Calculations on Os3O8Br2 (I4/mmm, No. 139) with r²SCAN+rVV10 yield a formation energy of -0.90 eV per atom.
With r²SCAN+U, we obtain for FeAlO3 (R3c, No. 161) a net magnetic moment of 0.00 μB per atom. Experiment gives FeAlO3 (orthorhombic, Pna21) a saturation moment per atom of 0.08 μB (powder, approximate, spontaneous magnetization per Fe).
With r2SCAN, we obtain for LiBiO2 (Iba2, No. 45) a bulk modulus of 30 GPa.
With r2SCAN, we obtain for La2Pd2O5 (P42/m, No. 84) a volume of 14.1 Å³ per atom. In the lab, it shows a volume of 14.05 Å³/atom (diffraction).
Calculations on Sc4MgB4ON2 (P3m1) with r2SCAN yield a volume of 10.8 Å³ per atom.
With r2SCAN, we obtain for Be3SiAs2Se2 (P-4m2, No. 115) (temperature: 300, grain: 20) a lattice thermal conductivity along c at 300 K by the Boltzmann equation in r2SCAN of 60.67 W/(m K).
Calculations on the (100) facet of Ba2Sn (Pnma, No. 62) with r²SCAN+rVV10 yield a surface energy of 0.59 J/m².
With r²SCAN+rVV10, we obtain for K3NbO4 (P2/c) a volume of 15.8 Å³ per atom.
Calculations on Y11AlF36 (P1, No. 1) with r2SCAN yield a density of 4.79 g/cm³, an energy above competing phases of 46 meV/atom and a cohesive energy of 6.07 eV/atom.
With r2SCAN, we obtain for TiTaO3N (P212121) a formation energy of -2.65 eV per atom.
Calculations on MgZr4N6 (C2/m, No. 12) with r2SCAN yield a volume of 12.8 Å³ per atom.
With PBEsol, we obtain for the (107) facet of Re2IrAl2 (I4/mmm, No. 139) a surface energy of 2.88 J/m².
With HSE06, without spin-orbit coupling, we obtain for MgBeS2 (I-42d, No. 122) (wavelength: 248, thickness: 2000, diameter: 50, bias: 3, gap: HSE06, bands: semilocal) a calculated band gap in the photodiode of 4.18 eV.
With r2SCAN, we obtain for ZrPdSb (Pnma, No. 62) a bulk modulus of 139 GPa.
With r²SCANh, we obtain for Cu3V4WO16 (P-1, No. 2) (remark: the magnetic order is undecided) a largest atomic moment of 0.74 μB, a magnetisation of 0.05 T and a lead of parallel spins over the best other order of -3 meV per magnetic atom.
Calculations on Mg2Zn3Ti5O15 (R-3, No. 148) with r²SCAN+U yield a volume of 10.3 Å³ per atom.
Calculations on ScHfInN (P-3m1, No. 164) with PBEsol yield a net magnetic moment of 0.00 μB per atom.
With r2SCAN, we obtain for Sc17Ti18N36 (I-4m2) (wavelength: 633, thickness: 10) a contrast of the reflectance between polarisations at 633 nm of 4 points, a mean absorption of a small sphere in water from 400 to 700 nm of 12.0 μm² per μm³, a mean absorption of a small sphere in water from 700 to 1350 nm of 24.0 μm² per μm³ and a mean ε2 of the transitions between bands from 800 to 2500 nm of 9.1.
With r²SCAN+rVV10, we obtain for LiYCd2Te4 (P3m1, No. 156) a formation energy of -0.96 eV per atom.
With Boltzmann equation in r²SCAN, we obtain for RhIr3S6 (P-1, No. 2) (temperature: 300) a mean lattice thermal conductivity in r2SCAN at 300 K of 22.5 W/(m K), a lattice thermal conductivity in its worst direction at 300 K by the Boltzmann equation in r2SCAN of 18.28 W/(m K), a ratio of the best direction's lattice thermal conductivity to the worst's at 300 K by the Boltzmann equation in r2SCAN of 1.41, a mean width of the phonons, as a share of their frequency, at 300 K by the Boltzmann equation in r2SCAN of 0.34 % and a share of the lattice thermal conductivity that is tunnelling between modes at 300 K by the Boltzmann equation in r2SCAN of 0.57 %.
Calculations on MgTe9 (C2, No. 5) with r2SCAN yield a bulk modulus of 22 GPa.
With r2SCAN, we obtain for Co5Pt4 (I4/mmm, No. 139) a largest atomic moment of 2.17 μB, a magnetisation of 1.15 T, a size of the spin polarisation at Fermi level of 69 % and a lead of parallel spins over the best other order of 96 meV per magnetic atom.
Calculations on CrFe3Si2 (P-3m1, No. 164) with r2SCAN yield a volume of 10.5 Å³ per atom.
With r²SCAN+U, we obtain for MgFe2F6 (Pnnm, No. 58) a net magnetic moment of 0.00 μB per atom.